{"formula": "(11-20)-oriented trigonal MgZnO₂ surface", "sg": "P3m1, No. 156", "case": "4.9 Å film", "xc": "optB86b-vdW", "E_vac − E_VBM [eV]": 5.86}
{"formula": "monoclinic SiGeAs₂O", "sg": "P2₁, No. 4", "xc": "mBJ", "conduction-band effective mass [mₑ]": 0.37}
{"formula": "(11-20)-oriented trigonal Cd₂AsCl surface", "sg": "P3m1, No. 156", "case": "6.8 Å film", "xc": "PBE", "E_vac − E_VBM [eV]": 5.27}
{"formula": "tetragonal Ca₂Au₂Pb", "sg": "P4/mbm, No. 127", "xc": "PBE+D3", "DOS near EF (about ±0.2 eV) [states/eV per atom]": 0.371}
{"formula": "(001)-oriented orthorhombic HfZr₂CN₂ surface", "sg": "Immm, No. 71", "case": "9.8 Å film", "xc": "PBE", "surface formation energy [J/m^2]": 2.28}
{"formula": "rhombohedral In₂CTe", "sg": "R3m, No. 160", "case": "nitrogen atom occupying a carbon lattice site (N_C), 1 in 7", "xc": "WC", "calculated ε(lowest unoccupied) − ε(highest occupied) [eV]": 0.000}
{"formula": "2H ε-gallium selenide", "case": "freestanding sheet, 3 layers", "xc": "PBEsol+D3(BJ)", "E_vac − E_VBM [eV]": 5.32, "measured": "GaSe (P-6m2): ionisation energy = 5.4 eV (ultraviolet photoemission in ultrahigh vacuum)"}
{"formula": "rhombohedral Pd₆Te₅Se", "sg": "R32, No. 155", "xc": "PBEsol", "ΔEf [eV per atom]": -0.36}
{"formula": "orthorhombic TiSi₂O₆", "sg": "C222, No. 21", "case": "hafnium atom occupying a titanium lattice site (Hf_Ti), 1 in 4", "xc": "RPBE", "calculated largest Eg near the Fermi energy [eV]": 4.168, "calculated ε(lowest unoccupied) − ε(highest occupied) [eV]": 4.168}
{"formula": "orthorhombic TiMo₂CrB₄", "sg": "Amm2, No. 38", "case": "neutral nitrogen interstitial (Nᵢ), 24-atom cell, from the pure elements", "xc": "r²SCAN", "remark": "doubtful", "energy of formation [eV]": 2.05}
{"formula": "hcp Sc", "sg": "P63/mmc", "case": "Ti substituting for Sc, 1 in 36", "xc": "MACE-MPA-0 (machine-learned potential)", "energy of substitution [eV]": 0.33}
{"formula": "monoclinic In₄Ga₃As₇", "sg": "Cm, No. 8", "case": "neutral vacant arsenic site (Va_As) (site 4 of 7), 42-atom cell, from the pure elements", "xc": "MACE-MPA-0+D3(BJ) (machine-learned potential)", "energy of formation [eV]": 2.26}
{"formula": "(11-20)-oriented trigonal HfTaNb₂N₄ surface", "sg": "P3m1, No. 156", "case": "7.5 Å film", "xc": "r²SCAN", "work function Φ [eV]": 4.06}
{"formula": "alpha-GeSe", "sg": "Pnma", "case": "sheet, 3 layers", "xc": "HSE06@PBE", "electron affinity (EA) [eV]": 3.43, "measured": "GeSe (Pnma): electron affinity = 4.27 eV (ionisation energy less the band gap)"}
{"formula": "LiBaF3", "sg": "Pm-3m", "xc": "r²SCAN", "a [Å]": 3.975, "measured": "a = 3.995 Å (perovskite)"}
{"formula": "orthorhombic BeBrCl", "sg": "Ima2, No. 46", "xc": "LDA", "remark": "doubtful: it includes the strain energy of another functional's geometry", "mixing energy relative to BeCl₂ and BeBr₂ in the Ibam structure [meV per atom]": 1.951}